CsCuHfS3 (Cmcm): calculated and measured properties

Band gap
- expt.: 1.7 eV (powder, diffuse reflectance)
- calculated, r²SCAN: 1.00 eV
- calculated, HSE: 1.67 eV
- calculated, an optimally tuned hybrid with spin-orbit coupling: 2.06 eV
- calculated, GGA-PBE: 0.77 eV
- calculated, r2SCAN+rVV10: 0.97 eV